First-principles data

PET-OMat-S (machine-learned potential) predicts that YMn3Ga9 [C2/m] has a volume per atom of 15.9 A^3/atom.
r²SCAN predicts that TaNb2Ni2Al7 [#8] (ε_biax = -1% in the (100) plane) has a near-Fermi-level density of states (DOS, window half-width ≈ 0.4 eV) of 0.558 states/eV per atom, a strain energy E_s of 3.160 meV atom⁻¹ and an average in-plane normal stress (+ tensile, − compressive) of -3.347 GPa.
HSE predicts that Ta2Nb7 [#12] (remark: without LO-TO splitting) has a highest-frequency Γ mode without LO–TO splitting of 192 1/cm.
PET-MAD-S 1.6+D3(BJ) (machine-learned potential) gives CsNa2AsSe4 [I-42m] an elastic stiffness c44 of 4.75 GPa, a Poisson's ratio ν_H in the Hill approximation of 0.339, a longitudinal acoustic velocity (polycrystalline average) of 2.915 km s⁻¹, a v_t (polycrystal) of 1.440 km s⁻¹ and a Debye temperature (elastic) of 153.0 K.
r2SCAN+D3(BJ) predicts that Sc2H2FBr3 [#156] has a calculated band gap E_g of 3.20 eV.
SevenNet-0 (machine-learned potential) predicts that TiNbRu4Co2 [#25] has a volume per atom of 13.8 A^3/atom.
GGA-PBEsol predicts that BaLi2GeS4 [#121] has a lowest zone-center optical phonon frequency (negative if imaginary) of 87.71 1/cm, a relative permittivity ε_r (electronic contribution, averaged over directions) of 5.091, a static refractive index n(0) averaged over directions of 2.256 and an extraordinary minus ordinary refractive index of 0.006.
PET-OMAD-S+D3(BJ) (machine-learned potential) predicts that BaIn2O4 [#166] (+3.6% shear deformation between [1-100] and [11-20]) has a strain energy E_s of 1.026 meV atom⁻¹ and a shear component of the stress tensor of 0.561 GPa.
r²SCAN predicts that AlB4NP4 [#160] (5 GPa) has a length of lattice vector a of 3.122 Å, a c lattice constant of 40.77 Å, a density of 3.012 g/cc and a ⟨d_NN⟩ of 1.882 Å.
MACE-MPA-0 (machine-learned potential) gives ZrMoSi2C4 [#156] (remark: doubtful: it relaxed to a cell whose proportions differ from the given one's by over 8%) an elastic stiffness c44 of 50.51 GPa, a Poisson's ratio ν_H in the Hill approximation of 0.337, a longitudinal acoustic velocity (polycrystalline average) of 7.327 km s⁻¹, a v_t (polycrystal) of 3.637 km s⁻¹ and a Debye temperature (elastic) of 525.7 K.
MS-PBEl predicts that Rh2Pt2Ni3Al7 [#123] has a near-Fermi-level density of states (DOS, window half-width ≈ 0.4 eV) of 0.363 states/eV per atom.
HLE17 gives 2H-ScCuO2 [P63/mmc] an electron effective mass of 1.56 mₑ.
GGA-PBEsol gives CuSO4 [#82] (remark: doubtful: the cells may be in different spin or electronic states, so their differences needn't come from the stated change) a calculated band gap E_g of 0.35 eV.
r²SCAN predicts that AgCd2GaO4 [#5] has a volume per atom of 15.0 A^3/atom.
rSCAN predicts that FeSi-type RuSi [P213] (+1.5% biaxial strain in the (111) plane) has a calculated smallest valence-to-conduction band gap at the same k-point of 0.376 eV. In experiments on unstrained RuSi (P213), the band gap is 0.31 eV (activated resistivity).
PET-OMat-S (machine-learned potential) predicts that Pd3Co4Ru [#8] (remark: without LO-TO splitting) has a highest-frequency Γ mode without LO–TO splitting of 250 1/cm.
EAM (force field) predicts that fct CoPt (+1% strain applied along the [001] axis) has a volume per atom of 12.9 A^3/atom. In the lab, unstrained CoPt (P4/mmm) shows a volume of 13.34 Å³/atom (diffraction).
BEEF-vdW gives Ta2MoSi2 [P4/mbm] a volume per atom of 15.4 A^3/atom.
PET-OMat-S (machine-learned potential) gives Fe5Si [#123] an elastic stiffness c44 of 115.9 GPa and a Poisson's ratio ν_H in the Hill approximation of 0.256.
r²SCAN predicts that YPdHg [#189] has a volume per atom of 21.5 A^3/atom.
GGA-PBEsol gives UCo5Si3 [#123] a volume per atom of 12.2 A^3/atom.
HSE predicts that Ba3Hf2Se7 [#139] has a volume per atom of 29.7 A^3/atom.
GGA-PBEsol gives NbTa3B4 [#25] a volume per atom of 11.1 A^3/atom.
DD-RSH-CAM gives Cs2BaZn2Se4 [#12] a calculated band gap E_g of 3.39 eV.
CAM-B3LYP predicts that C4Cl4S3 [P-1] has a calculated smallest valence-to-conduction band gap at the same k-point of 6.119 eV.
LDA predicts that COS [R3m] (-1% biaxial strain in the (10-10) plane) has an electron effective mass of 1.20 mₑ.
GGA-PBEsol gives Al7NP6 [R3m] an electron effective mass of 0.28 mₑ.
MACE-MPA-0 (machine-learned potential) gives TbTe [#225] ((110) biaxial strain, ε_∥ = +2%, ε_⊥ = 0) a strain energy E_s of 9.368 meV atom⁻¹ and an average in-plane normal stress (+ tensile, − compressive) of 2.413 GPa.
WC predicts that NaLi2CrF6 [#148] has a maximum local spin moment of 2.750 μ_B.
r²SCAN gives KBiZr2O6 [R3] an elastic stiffness c33 of 161.0 GPa, an elastic stiffness c44 of 61.94 GPa, a Poisson's ratio ν_H in the Hill approximation of 0.235, a longitudinal acoustic velocity (polycrystalline average) of 5.564 km s⁻¹, a v_t (polycrystal) of 3.273 km s⁻¹ and a Debye temperature (elastic) of 444.2 K.
LDA gives TaMnIr2 [#123] (up-up-down spin configuration) (remark: doubtful) an energy relative to the solution from a ferromagnetic initial guess of 24.21 meV per Mn atom.
r²SCAN gives InGaAlSb3 [#8] (+3% strain applied along the [001] axis) a lowest zone-center optical phonon frequency (negative if imaginary) of 49.78 1/cm.